Simulation summary

Task: estimate the GLLB-SC result for rock salt strontium oxide ((001) plane strained biaxially by +1.5%).
Answer: mean electron mass 0.58 m_e
Experimentally, unstrained SrO (Fm-3m) has an electron mass of 0.77 m_e (polaron, Hall mobility).

Q: What does TASK give for cubic TlCl (thallium chloride) in Fm-3m?
A: The mean electron mass is 0.41 m_e.
When TlCl (Pm-3m) is measured, the electron mass is 0.56 m_e (polaron mass, cyclotron resonance).

Task: estimate the LDA result for fluorite-type barium fluoride.
Answer: mean electron mass 0.48 m_e

Q: What does PBE give for trigonal MgZn2S2Te in P3m1?
A: The mean electron mass is 0.15 m_e.

Task: estimate the GLLB-SC result for zinc blende cadmium selenide in F-43m ((001) plane strained biaxially by +0.5%).
Answer: mean electron mass 0.10 m_e
When CdSe (F-43m) is measured, the electron mass is 0.119 m_e (film, doped, 10.5 nm, 4.2 K, cyclotron resonance).

Q: What does r2SCAN give for rock salt cesium hydride?
A: The mean electron mass is 0.47 m_e.

Q: What does LDA give for tetragonal lead titanate in P4mm (at a pressure of 5 GPa) (remark: doubtful)?
A: The mean electron mass is 0.63 m_e.

Task: estimate the LDA result for YSc2GaN4 in Cmmm.
Answer: mean electron mass 0.21 m_e

Q: What does PBE give for trigonal SrGaSiH in P3m1?
A: The mean electron mass is 0.27 m_e.

Q: What does PBEsol give for trigonal BeCdSSe in P3m1 (under biaxial strain of -2.25% in the (0001) plane, other dimensions fixed)?
A: The mean electron mass is 0.15 m_e.

Q: What does AM05 give for zinc-blende ZnSe in F-43m (-0.75% biaxial strain in the (001) plane)?
A: The mean electron mass is 0.10 m_e.
In experiments on unstrained ZnSe (zincblende, F-43m), the electron mass is 0.17 m_e (300 K, density-of-states).

Task: estimate the PBEsol result for hexagonal ScAuO2 in P6_3/mmc (remark: doubtful).
Answer: mean electron mass 0.73 m_e

Q: What does PBE give for cubic ordered Cs0.75Na0.25F in Pm-3m?
A: The mean electron mass is 0.53 m_e.

Task: estimate the PBEsol result for rock-salt SrS in Fm-3m (-0.5% uniaxial strain along [001]) (remark: doubtful).
Answer: mean electron mass 0.40 m_e

Task: estimate the PW91 result for rhombohedral NaYSe2 in R-3m.
Answer: mean electron mass 0.50 m_e

Q: What does PBE give for wurtzite boron nitride (at a pressure of 10 GPa)?
A: The mean electron mass is 0.41 m_e.